Calculated properties

Compound & Space group & System & Theory & Remark & Result & experimental value \\
\hline
Co3Ni4 & I4/mmm & pressure: 2 GPa & PBEsol & - & density of states within about 0.2 eV of the Fermi level 1.077 states/eV per atom; spin polarisation near the Fermi level -71.58 %; largest spin moment on one atom 1.648 μB & - \\
CaPbTe2 & P4/mmm & using the CaSnTe2 cell parameters & HSE06 & doubtful & computed smallest direct gap 1.325 eV & - \\
hcp Rh & P6_3/mmc & - & GFN1-xTB (tight binding) & - & volume 14.4 Å³ per atom & Rh (Fm-3m): volume = 13.75 Å³/atom (diffraction) \\
Sc2FeGa4Sn2 & I4/mmm & +1.5% biaxial (001) strain at constant perpendicular cell length & PBEsol & doubtful & density of states within about 0.2 eV of the Fermi level 0.268 states/eV per atom & - \\
AuFeClBr3 & P1 & - & PBEsol & - & largest spin moment on one atom 3.578 μB & - \\
AsN9 & R-3 & - & LDA & - & hole mass (harmonic mean over directions) 3.362 m_e & - \\
ordered Hf0.5Zr0.5B & P4/mmm & - & PBEsol & - & volume 14.1 Å³ per atom & - \\
Zr2AuGa3 & R-3m & +2.4% biaxial (11-20) strain at constant perpendicular cell length & r2SCAN & - & density of states within about 0.2 eV of the Fermi level 0.517 states/eV per atom; mean in-plane stress, positive in tension 6.801 GPa & - \\
ordered Ga0.2Al0.8As & I-4m2 & +2% axial strain along [110] at fixed cross-section & r2SCAN & - & hole mass (harmonic mean over directions) 0.243 m_e; energy relative to the unstrained cell 3.251 meV/atom; uniaxial stress, positive in tension 2.306 GPa & - \\
C12H18As2O5 & P1 & pressure: 1.5 GPa & HSE06+D3(BJ) & - & computed smallest direct gap 2.096 eV & - \\
V3WTi2C6 & C2/m & using the Nb3WTi2C6 cell parameters & PBEsol & - & computed band gap 0.00 eV & - \\
MnFe2Co4Ni2 & P3m1 & - & rVV10 & doubtful & computed band gap 0.00 eV & - \\
Li2NiIn & F-43m & - & r2SCAN & without LO-TO splitting & top optical phonon 408 cm⁻¹ & - \\
LaSeO & Cmce & - & r2SCAN & - & density 6.177 g/cm³; mean distance to the nearest neighbour 2.399 Å; lattice constant a 13.60 Å; lattice constant b 6.084 Å; lattice constant c 6.078 Å; mean distance from the Se site to its first shell of neighbours 2.387 Å & - \\
TiPt2 & I4_1/amd & - & MACE-MPA-0 (machine-learned potential) & - & elastic constant C44 105.2 GPa; Poisson's ratio (Hill average) 0.322; longitudinal speed of sound in a polycrystal 4.763 km/s; transverse speed of sound in a polycrystal 2.442 km/s; elastic Debye temperature 326.9 K & - \\
CdSnCl6 & R-3 & - & mBEEF & - & mean electron mass 0.57 electron masses & - \\
Nb2Os3Sn2 & R3m & -1% uniaxial strain along [0001] & r2SCAN & - & onset of strong absorption (10 per μm) 1.407 eV; reflectance at 589 nm 55.38 %; refractive index at 589 nm 5.804; extinction coefficient at 589 nm 2.394; refractive index at 193 nm 1.536; extinction coefficient at 193 nm 2.550 & - \\
MgTiF6 & R-3 & - & HSE06 & - & computed smallest direct gap 6.938 eV; Poisson's ratio (Hill average) 0.177; longitudinal speed of sound in a polycrystal 6.101 km/s; transverse speed of sound in a polycrystal 3.821 km/s; elastic Debye temperature 517.0 K & - \\
BaCu2TiS4 & I222 & at 3 GPa & AM05 & - & hole mass (harmonic mean over directions) 0.376 m_e & - \\
Pb3Hg5S7Se & P3m1 & - & SG4 & - & volume 28.9 Å³ per atom & - \\
K2Li2HfS4 & C2/m & shear strain of +2.25% between the [010] and [001] directions & PBEsol & - & energy relative to the unstrained cell 0.509 meV/atom; shear stress 0.349 GPa & - \\
CdSnGePAs & P1 & - & PBEsol & - & elastic Debye temperature 244.0 K & - \\
CBrN & P4/nmm & - & HSE06+D3 & without LO-TO splitting & top optical phonon 2329 cm⁻¹ & CBrN (Pmmn): highest zone-centre phonon = 2190 cm⁻¹ (polycrystal, 78 K, Raman) \\
C7H9N & Fdd2 & pressure: 1.5 GPa & HSE06+D3 & - & lattice constant a 13.12 Å; lattice constant b 14.11 Å; lattice constant c 6.035 Å; density 1.274 g/cm³; mean distance to the nearest neighbour 1.130 Å; shortest distance from H to its first shell of neighbours 1.081 Å & C7H9N (Fdd2): a = 13.782, b = 14.805, c = 6.317 Å (120 K, diffraction, on the paper's own axes) \\
ZnSe & R3m & +0.5% biaxial strain parallel to (0001) & Stillinger-Weber (force field) & - & volume 22.9 Å³ per atom & unstrained ZnSe (F-43m): volume = 22.55 Å³/atom (diffraction) \\
Ti4CrN4 & I4/m & - & PBEsol & - & elastic constant C13 94.71 GPa; elastic constant C33 590.1 GPa; elastic constant C44 148.1 GPa; Poisson's ratio (Hill average) 0.220; longitudinal speed of sound in a polycrystal 9.278 km/s; transverse speed of sound in a polycrystal 5.558 km/s & - \\
Cu2MnGeS4 & I-42m & +1% biaxial strain parallel to (001) & r2SCAN & - & strain normal to the (001) plane -1.293 % & - \\
Ag2CdSiSe3Te & Cm & pressure: 0.5 GPa & r2SCAN & - & bulk modulus 50 GPa & - \\
C18H14O2S2 & P-1 & pressure: 1 GPa & r2SCAN+D3(BJ) & - & longest distance from H to its first shell of neighbours 1.110 Å; change in volume -6.391 % & - \\
ScBi3Sb2Te9 & P3m1 & ε_[11-20] = -0.5%, uniaxial & HSE06+D3 & - & computed band gap 0.66 eV & - \\
tetradymite-type Bi2Te2Se & - & ε_[1-100] = +0.75%, uniaxial & LDA & - & energy relative to the unstrained cell 0.305 meV/atom; uniaxial stress, positive in tension 0.428 GPa & - \\
Ru2RhNi2Ga5 & R-3m & - & PBEsol & - & energy of formation -0.44 eV per atom & - \\